{"compound": "MgMoN2", "space_group": "P63/mmc", "system": "+1% biaxial strain in the (0001) plane", "method": "optB88-vdW", "volume [Å³/atom]": 10.1, "experimental value": "unstrained MgMoN2 (P63/mmc): volume 9.68 Å³/atom (298 K, diffraction)"}
{"compound": "CsIBr2", "space_group": "R-3m", "method": "GGA-PBEsol", "volume [Å³/atom]": 38.3}
{"compound": "B2NP", "space_group": "I-42d", "system": "-1% uniaxial strain along [100]", "method": "r2SCAN meta-GGA", "volume [Å³/atom]": 8.5}
{"compound": "trigonal ScInK2S4", "space_group": "P-3m1", "method": "GGA-PBEsol", "volume [Å³/atom]": 22.9}
{"compound": "tetragonal Cu4As", "space_group": "I4/m", "system": "+2.4% [110] uniaxial strain", "method": "HSE06 hybrid DFT", "volume [Å³/atom]": 13.0}
{"compound": "Hf3Ni", "space_group": "P4/mmm", "method": "GGA-PBEsol", "volume [Å³/atom]": 18.3}
{"compound": "tetragonal V2ScYO8", "space_group": "I-4", "method": "GGA-PBEsol", "volume [Å³/atom]": 10.9}
{"compound": "SnZr2Se3S3", "space_group": "P1", "method": "HSE06+D3(BJ)", "volume [Å³/atom]": 23.2}